With r²SCAN+rVV10, we obtain for Pb at the Al position in Rh3Al intermetallic (I4/mmm, #139) (1-in-8 replacement) a D(E) averaged from about 0.4 eV below to about 0.4 eV above E_F of 0.834 states/eV per atom.
With r2SCAN, we obtain for orthorhombic DyAlO3 a maximum site-projected spin moment of 4.850 Bohr magnetons. Measurements on DyAlO3 (Pnma) find an ordered moment of 9.2 μB (orthorhombic perovskite, for Dy).
Calculations on Zn at the vanadium position (site 1 of 3) in V5S8 (vanadium sulfide) (C2/m, #12) (1-in-10 replacement) with LDA yield a D(E) averaged from about 0.4 eV below to about 0.4 eV above E_F of 0.682 states/eV per atom, a spin polarization around the Fermi energy of 9.07 %, a net spin magnetisation per cell of 1.122 Bohr magnetons and a maximum site-projected spin moment of 1.297 Bohr magnetons.
Calculations on a neutral Sr interstitial in Sr3MgAg8 (Cm) (36-atom cell) with PBEsol (remark: doubtful: a label or description may not fit the structure that was computed) yield a D(E) averaged from about 0.4 eV below to about 0.4 eV above E_F of 0.501 states/eV per atom.
Calculations on the (001) facet of Sr2TaN3 (strontium tantalum nitride) (C2/c, #15) (18.7 Å thick) with HSE06 yield a specific surface energy of 0.9 J m⁻².
Calculations on the (100) facet of TaVO5 (tantalum vanadium oxide) (P4/n, #85) (6.8 Å thick) with PBEsol yield a CBM depth below vacuum of 5.1 eV.
Calculations on Sc6FeSe2 (scandium iron selenide) (P-62m, #189) with LDA yield a D(E) averaged from about 0.2 eV below to about 0.2 eV above E_F of 1.092 states/eV per atom.
With r²SCAN+rVV10, we obtain for the (001) facet of Ca3CrN3 (calcium chromium nitride) (Cmcm, #63) (5.0 Å thick) a net magnetic moment μ of 0.1 μB per atom.
Calculations on Ge2ZrF8 (C2/m, #12) with r²SCAN+rVV10 yield a length of lattice vector a of 9.227 angstrom, a b lattice parameter of 7.262 angstrom, a lattice constant c of 5.099 angstrom, a density of 3.894 g/cm^3, a mean nearest-neighbor separation of 1.951 angstrom and a ∠(a, c) of the conventional cell of 104.2 °.
With rev-vdW-DF2, we obtain for WSn3S4Se4 (R3m, #160) a D(E) averaged from about 0.4 eV below to about 0.4 eV above E_F of 0.457 states/eV per atom.
With r2SCAN, we obtain for RhWO5 (rhodium tungsten oxide) (Pmma, #51) a net magnetic moment μ of 0.1 μB per atom.
With TASK, we obtain for the (100) surface of SrCaSb (I4/mmm) (4.8 Å film) a CBM depth below vacuum of 1.4 eV.
Calculations on BaSe3 (Pc) with HSE06 yield a calculated maximum gap around the Fermi energy of 1.474 eV and a calculated occupied-unoccupied gap of 1.474 eV. In experiments on BaSe3 (P-421m), the band gap is 1.6 eV (powder, optical absorption edge).
Calculations on the (100) facet of CaMnFeSi2 (calcium manganese iron silicide) (I-4m2, #119) (3.8 Å thick) with HISS (remark: doubtful) yield a workfunction of 3.5 eV.
Calculations on SrMg4La5 intermetallic (P4/mmm, #123) with HSE06 yield a D(E) averaged from about 0.4 eV below to about 0.4 eV above E_F of 0.915 states/eV per atom.
With r²SCAN+SOC, we obtain for the (100) facet of HfNbSn intermetallic (I4/mmm, #139) (6.0 Å thick) a workfunction of 4.3 eV.
Calculations on Zr at the Au position in B11 TiAu (25% Zr doping) with HSEsol yield a D(E) averaged from about 0.4 eV below to about 0.4 eV above E_F of 0.765 states/eV per atom.
Calculations on N at the B position in Pd2B (palladium boride) (Pnnm, #58) (1-in-8 replacement) with PBEsol yield a D(E) averaged from about 0.4 eV below to about 0.4 eV above E_F of 0.270 states/eV per atom.
Calculations on a slab model of the (010) surface of Ga2PSb (~7 Å thick ({11-20} of the parent hexagonal lattice), outermost Ga replaced by Al) with r2SCAN yield a workfunction of 4.6 eV.
Calculations on Co at the Si position (site 3 of 7) in Ge5Si7 (Pmm2, #25) (1-in-28 replacement) with PBEsol (remark: doubtful) yield a net spin magnetisation per cell of 0.333 Bohr magnetons and a maximum site-projected spin moment of 0.219 Bohr magnetons.
Calculations on a neutral Nb vacancy in NbPdCu4 (F-43m) (24-atom cell, from the pure elements) with rev-vdW-DF2 (remark: doubtful: it includes the strain energy of another functional's geometry) yield a formation energy E_f of 1.7 eV.
With PBEsol, we obtain for Pd substituting for Ag in Sr6AgCu (P-31c) (1 in 4) a substitution energy E_sub of -0.9 eV.
With BEEF-vdW, we obtain for the (11-20) facet of SrCaAu2Zn2 intermetallic (P-3m1, #164) (9.0 Å thick) (remark: doubtful: it includes the strain energy of another functional's geometry) a specific surface energy of 0.7 J m⁻².
Calculations on Cl at the Br position in a sheet of ZrS2Br2 (3.57% Cl doping) with TASK (remark: doubtful: the result may have an error that comes from the set-up or the analysis) yield an ionization energy of 6.5 eV.
With PBEsol, we obtain for As at the Sb position (4-fold site) in Y2Ni4GeSb3 (P-4m2, #115) (1-in-12 replacement) a substitution energy E_sub of -0.7 eV.
Calculations on a neutral Ni-on-Cu antisite defect in Ni3CuO (nickel copper oxide) (Pm-3m, #221) (supercell size: 40 atoms) with MS1 (remark: doubtful) yield a net spin magnetisation per cell of 6.966 Bohr magnetons.
With r²SCAN+rVV10, we obtain for Si substituting for Ga (site 1 of 3) in MnGa (R-3m) (1 in 13) a D(E) averaged from about 0.4 eV below to about 0.4 eV above E_F of 0.496 states/eV per atom, a spin polarization around the Fermi energy of -21.01 % and a maximum site-projected spin moment of 3.149 Bohr magnetons.
With LDA, we obtain for the (100) surface of ScZrTi2P2 (I4mm) (5.5 Å film) a D(E) averaged from about 0.2 eV below to about 0.2 eV above E_F of 1.362 states/eV per atom.
With HSE06, we obtain for Lu4AlGa3C4 (Cm) an average volume per atom of 15 Å³/atom.
Calculations on a 2D sheet of MnS2 (manganese sulfide) (P-3m1, #164) (1L) with LDA yield a workfunction of 5.9 eV.
Calculations on the (110) surface of MgLaSi2 (I41/amd) (7.6 Å film) with mBEEF yield a workfunction of 3.7 eV.
With MACE-MPA-0+D3(BJ) (machine-learned potential), we obtain for Sr at the K position (next to 4 F and 2 H) in K2HF (P4/mmm, #123) (1-in-16 replacement) a substitution energy E_sub of -0.1 eV.